Calculated properties

InCdSbTe (R3m), (01-18)-oriented surface by band alignment in G0W0 (on r2SCAN's bands) -> ionisation potential of the most stable crystal face from one-shot GW 5.60 eV, E_vac − E_CBM (G_0W_0) 4.81 eV
diamond cubic Si (Fd-3m), Sb on Si's site by a hydrogen-like model (on r2SCAN's band mass) (remark: a hydrogen-like estimate) -> donor level below the CBM (HSE06) 0.03 eV, HSE06 depth of the defect's deepest level from the nearer band edge 0.03 eV
HgAg2GeTe2S2 (P1), (100)-oriented surface by DFT (r2SCAN) (remark: perhaps lowered by a distortion) -> E_surf 0.29 J/m²
AlCo4Fe (P3m1) by DFT (r2SCAN) -> √⟨v_F²⟩ 5.08 10⁵ m/s, unscreened plasma frequency along a 6.51 eV, unscreened plasma frequency along b 6.51 eV, ωp,c 5.54 eV
Nd4PbTe3 (I4/mmm) by DFT (r2SCAN) -> formation energy per atom -1.52 eV/atom
PdNb3 (Cmmm) by DFT (r2SCAN) -> formation energy per atom -0.17 eV/atom
WScN3 (R3c) by DFT (r2SCAN) -> calculated minimum direct energy gap 1.84 eV
Al2TeS2 (I41md) by G0W0 with spin-orbit coupling -> calculated E_gap 4.14 eV
Ni4SiP (Pnma) by DFT (r2SCAN) -> bulk modulus B0 202 GPa
CaFe2O4-type Gd2BaO4 by DFT (r2SCAN) -> lowest antisite pair formation energy 2.04 eV
Tl3Ho2 (P4/m), neutral point defect V_Tl, Tl-rich chemical potentials by DFT (r2SCAN) -> E_form 0.64 eV
diyttrium carbide (R-3m) by vdW-DF3-opt2 -> average volume per atom 22.4 Å³ per atom; vs observed: volume 22.71 Å³/atom (diffraction)